Simulation summary

B3PW91 gives the point defect Te_i⁰ in monoclinic ordered Mg0.125Zn0.875Se0.125Te0.875 (Cm) (32-site supercell) a calculated widest DOS gap near the Fermi level EF of 1.798 eV and a calculated E_LUMO − E_HOMO of 1.798 eV.

hybrid DFT (HSE06) gives the point defect Sb_Si (site 2 of 2) in tetragonal LuNbO8Si2 (I-4) (sublattice concentration 1/8) a calculated widest DOS gap near the Fermi level EF of 3.432 eV, a calculated E_LUMO − E_HOMO of 0.000 eV, a M_tot per cell of 1 μ_B and a maximum spin magnetic moment on a single atom of 0.199 μ_B.

hybrid DFT (HSE06) gives monoclinic Cd5S3Se3Zn (Cm) a calculated widest DOS gap near the Fermi level EF of 1.828 eV and a calculated E_LUMO − E_HOMO of 1.828 eV.

PBE0 predicts that cubic Al6BGaN8 (F-43m) has a calculated widest DOS gap near the Fermi level EF of 5.182 eV and a calculated E_LUMO − E_HOMO of 5.182 eV.

HSE06+D3(BJ) gives trigonal H6Li2O6Pt (P-3) a calculated widest DOS gap near the Fermi level EF of 4.446 eV and a calculated E_LUMO − E_HOMO of 4.446 eV.

DD-r2SCANH predicts that tetragonal ordered ZnS0.5Se0.25Te0.25 (P-4m2) has a calculated widest DOS gap near the Fermi level EF of 2.475 eV and a calculated E_LUMO − E_HOMO of 2.475 eV.

DFT (r2SCAN) gives the point defect Mg_Zn in rhombohedral Ca3MnO6Zn (R-3c) (sublattice concentration 1/4) (remark: not the ground state) a calculated widest DOS gap near the Fermi level EF of 2.751 eV and a calculated E_LUMO − E_HOMO of 2.751 eV.

DFT-PBEsol gives N substituting for C (next to 3 Si) in SnSi6C7 (R3) (14.3% N) a calculated widest DOS gap near the Fermi level EF of 1.532 eV and a calculated E_LUMO − E_HOMO of 0.000 eV.

mBEEF gives the point defect Cr_Ga (site 1 of 2) in gamma-gallium selenide (sublattice concentration 1/14) a calculated widest DOS gap near the Fermi level EF of 0.628 eV. In experiments on undoped GaSe (R3m), the band gap is 2.0 eV.

hybrid DFT (HSE06) gives the point defect Mo_i⁰ in monoclinic MoO2Cl2 (molybdenum(VI) dichloride dioxide) (Cc) (30-site supercell) (remark: doubtful) a calculated widest DOS gap near the Fermi level EF of 1.091 eV.

hybrid DFT (HSE06) predicts that the point defect Bi_Zn in ilmenite-type zinc metagermanate (sublattice concentration 1/8) has a calculated widest DOS gap near the Fermi level EF of 3.125 eV and a calculated E_LUMO − E_HOMO of 0.000 eV.

DD-r2SCANH predicts that the point defect Ge_Se (4-fold site) in monoclinic Bi2O10Se3 (C2/c) (sublattice concentration 1/6) has a calculated widest DOS gap near the Fermi level EF of 3.402 eV, a calculated E_LUMO − E_HOMO of 2.065 eV, a M_tot per cell of 2 μ_B and a maximum spin magnetic moment on a single atom of 0.358 μ_B.

hybrid DFT (HSE06) gives a neutral Ga vacancy (site 3 of 8) in Ga8P3As4Sb (Pm) (32-atom cell) a calculated widest DOS gap near the Fermi level EF of 0.859 eV and a calculated E_LUMO − E_HOMO of 0.000 eV.

hybrid DFT (HSE06) gives the point defect Ag_Ru in B20 GeRu (P2_13) (sublattice concentration 1/16) a calculated widest DOS gap near the Fermi level EF of 0.298 eV and a calculated E_LUMO − E_HOMO of 0.000 eV. Experimentally, undoped GeRu (B20 cubic, P213) has a band gap of 0.15 eV (ceramic, electrical resistivity).

DFT-PBEsol gives orthorhombic BaCaMnTe3 (Cmcm) (remark: not the ground state) a calculated widest DOS gap near the Fermi level EF of 0.365 eV and a calculated E_LUMO − E_HOMO of 0.365 eV.

DD-PBE0 gives ilmenite cadmium metastannate (R-3) a calculated widest DOS gap near the Fermi level EF of 3.315 eV and a calculated E_LUMO − E_HOMO of 3.315 eV. Experiment gives it a band gap of 3.07 eV (ilmenite).

DFT (r2SCAN) predicts that the point defect Mg_Be in monoclinic SrBeF4 (strontium fluoroberyllate) (P2_1/c) (sublattice concentration 1/8) has a calculated widest DOS gap near the Fermi level EF of 8.139 eV and a calculated E_LUMO − E_HOMO of 8.139 eV.

hybrid DFT (HSE06) gives the point defect V_S⁰ (next to 1 Cu, 1 Ga and 2 Mn) in triclinic CuGaMnS3 (P1) (36-site supercell) a calculated widest DOS gap near the Fermi level EF of 1.519 eV, a calculated E_LUMO − E_HOMO of 1.519 eV, a M_tot per cell of 0.000 μ_B and a maximum spin magnetic moment on a single atom of 4.372 μ_B.

DFT (LDA) gives Sn substituting for Si in chalcopyrite ZnSiP2 (I-42d) (25% Sn) a calculated widest DOS gap near the Fermi level EF of 1.178 eV and a calculated E_LUMO − E_HOMO of 1.178 eV. Experimentally, undoped ZnSiP2 (I-42d) has a band gap of 2.13 eV (77 K, pseudodirect or indirect, weak, E perpendicular to c, possibly defect-related, absorption).

DSH predicts that the point defect Te_Al in orthorhombic Al2O3 (aluminum oxide) (Pbcn) (12.5% Te doping) (remark: doubtful) has a calculated widest DOS gap near the Fermi level EF of 2.546 eV. In experiments on undoped Al2O3 (R-3c), the band gap is 8.8 eV.

DFT-PBEsol gives the point defect V_O⁰ (next to 1 Ge, 1 Hf and 1 Si) in orthorhombic ordered HfGe0.5Si0.5O4 (Cmmm) (24-site supercell) a calculated widest DOS gap near the Fermi level EF of 1.702 eV and a calculated E_LUMO − E_HOMO of 1.702 eV.

rev-vdW-DF2 predicts that monoclinic In8NO15Sr4 (Pm) (remark: doubtful) has a calculated widest DOS gap near the Fermi level EF of 0.728 eV.

r2SCAN+rVV10 gives rhombohedral Cr2O6ScV (R3) a calculated widest DOS gap near the Fermi level EF of 0.744 eV and a calculated E_LUMO − E_HOMO of 0.744 eV.

DFT (r2SCAN) predicts that Hg substituting for Cu in MgCu2SiSe4 (Pmn21) (1 in 8) has a calculated widest DOS gap near the Fermi level EF of 0.818 eV and a calculated E_LUMO − E_HOMO of 0.000 eV.